* monoclinic Cu3 Mn2 (C2/m, no. 12), (100) surface, 11.0 Å film: DFT-PBEsol surface energy 2.08 J/m2
* orthorhombic B2 Sc1 Ta1 (Pmn2_1, no. 31), (100) surface, 9.4 Å film: DFT-PBEsol mean distance to the nearest neighbour 2.070 Å, distance between the film's outermost nuclei 8.269 Å, shortest distance between two atoms 1.737 Å
* rhombohedral Hg1 Pb1 Te2 (R3m, no. 160), 2D form, 2 layers: optB86b-vdW (remark: doubtful) electron affinity 4.92 eV
* orthorhombic CdP2 (cadmium diphosphide) (Pna2_1, no. 33): DFT-r2SCAN lattice constant a 9.936 Å, lattice constant b 5.429 Å, lattice constant c 5.193 Å, density 4.134 g/cm³, mean distance to the nearest neighbour 2.295 Å, shortest distance between two atoms 2.166 Å [experimental value: a = 9.9, b = 5.408, c = 5.171 Å (diffraction, on the paper's own axes), density = 4.19 g/cm³ (α, single crystal, directly measured density)]
* rhombohedral NaPF6 (sodium hexafluorophosphate) (R-3, no. 148), V_P⁰, 32-atom cell: DFT-r2SCAN net spin moment of the cell 5 μB, largest spin moment on one atom 0.797 μB
* HfO2 (P42/nmc), (100) surface, 5.4 Å film: HSE06@PBE electron affinity 1.73 eV [experimental value: HfO2 (phase not stated): electron affinity = 2.5 eV]
* Y2O3 (R-3c), neutral H interstitial, 30-atom cell: r2SCAN+D3(BJ) calculated widest gap near the Fermi level 2.118 eV, calculated gap between filled and empty levels 2.036 eV [experimental value: undoped Y2O3 (Ia-3): band gap = 5.7 eV]
* monoclinic Ag3O4 (silver(II,III) oxide) (P2_1/c, no. 14), (010) surface, 4.6 Å film: DFT (LDA) (remark: doubtful: it includes the strain energy of another functional's geometry) surface energy 1.30 J/m2
* tetragonal PbO (lead(II) oxide) (P4/nmm, no. 129), 2D form, 1 layer: rVV10 mean distance to the nearest neighbour 2.359 Å, height between the outermost atoms 2.436 Å, lattice constant a 4.040 Å
* trigonal S1 Se1 W1 (P-3m1, no. 164), 2D form, 1 layer: r2SCAN+rVV10 (remark: doubtful) ionization potential 5.27 eV
* Ag2CuAl (I-4m2), (100) surface, 5.7 Å film: DFT-PBE density of states within about 0.2 eV of the Fermi level 0.337 states/eV per atom
* CoNiGeSi (P21/m), (010) surface, 4.9 Å film: DFT-PBEsol work function 4.75 eV
* orthorhombic As1 Mg6 Sn1 (Amm2, no. 38), Ag_Mg (next to 10 Mg and 2 Sn), 16.7% Ag: DFT (LDA) density of states within about 0.4 eV of the Fermi level 0.317 states/eV per atom
* EuPbS2 (R-3m): WC largest spin moment on one atom 6.774 μB
* hexagonal N6 Nb1 Ta5 (P-62m, no. 189), (10-10) surface, 4.5 Å film: DFT-PBEsol surface energy 3.64 J/m2
* cubic Ag2 Ga1 Li1 (Fm-3m, no. 225), (110) surface, 6.6 Å film: DFT-PBEsol (remark: doubtful) density of states within about 0.2 eV of the Fermi level 0.380 states/eV per atom